According to GGA-PBE, HfTi2Cr2N5 (R3m) has an energy of formation of -1.21 eV/atom. At the revPBE level, BaRu2P2 (I4/mmm) shows a density of states within about 0.2 eV of the Fermi level of 0.348 states/eV per atom. According to r²SCAN, N2TaV (P-6) (uniaxial strain ε = -0.75% along [1-100]) has a mean transverse strain of 0.196 %. At the GGA-PBE level, Ba2F3N3Ru2 (Fmm2) (uniaxial strain ε = -0.8% along [100]) shows a volume of 19.5 Å³/atom. At the GGA-PBEsol level, SnTe4Zr (P-4m2) shows a density of 6.499 g/cm³, a mean distance to the nearest neighbour of 2.933 Å, a lattice constant a of 4.947 Å, a lattice constant c of 7.520 Å and a mean distance from the Te site to its 2 nearest neighbours of 2.933 Å. According to PET-MAD-S 1.6 (machine-learned potential), AgCuIn2 (Pmm2) (remark: without LO-TO splitting) has a top optical phonon of 173 cm-1. According to PET-MAD-S 1.6 (machine-learned potential), Ag3Bi2PSe6 (P-3m1) has a bulk modulus of 61 GPa. At the GGA-PBE level, ordered AlP0.25As0.75 (Amm2) (-2.4% (001) biaxial strain, out-of-plane dimension fixed) shows a computed smallest direct gap of 1.397 eV. According to GGA-PBEsol, AlBiO6Sr2 (P4/mmm) has a lowest optical phonon at the zone centre (negative if imaginary) of -153.4 cm⁻¹. According to GGA-PBE, wurtzite zinc telluride (P6_3mc) ((0001)-plane biaxial strain: +1.6%) has a lattice constant a of 4.430 Å, a lattice constant c of 7.118 Å, a density of 5.298 g/cm³, a mean distance to the nearest neighbour of 2.685 Å, a shortest distance from Zn to its first shell of neighbours of 2.685 Å and a longest distance from Zn to its first shell of neighbours of 2.703 Å. Experimentally, unstrained ZnTe (sphalerite type, F-43m) has a density of 5.641 g/cm³ (298 K, X-ray diffraction). Experimentally, unstrained ZnTe (wurtzite, P63mc) has a = 4.31, c = 7.09 Å (298 K). At the GGA-PBEsol level, MgHfTiO5 (Amm2) (remark: without LO-TO splitting) shows a top optical phonon of 748 cm-1. According to MEAM (force field), B2 AlPd (Pm-3m) (pressurized to 5 GPa) (remark: without LO-TO splitting) has a top optical phonon of 273 cm-1. At the GGA-PBEsol level, IrZr (Pm-3m) shows a volume of 17.4 Å³/atom. Experiment gives it a volume of 18.26 Å³/atom (diffraction). At the MACE-MPA-0 (machine-learned potential) level, MgAg2SiS4 (I-4) shows a volume of 22.2 Å³/atom. According to GGA-PBE, HfS4Sn (Pc) has a mean electron mass of 0.53 m_e. According to r²SCAN, zinc blende silver monobromide has a shear modulus (Hill average) of 2.40 GPa, a Young's modulus (Hill average) of 7.01 GPa, an energy relative to the rocksalt structure of 31.78 meV/atom, a Poisson's ratio (Hill average) of 0.464 and a longitudinal speed of sound in a polycrystal of 2.626 km/s. Experiment gives AgBr (Fm-3m) a Young's modulus of 25.3 GPa, a Poisson's ratio of 0.399 and a longitudinal speed of sound of 2.9 km/s. Experiment gives AgBr (rocksalt, Fm-3m) a shear modulus of 9 GPa.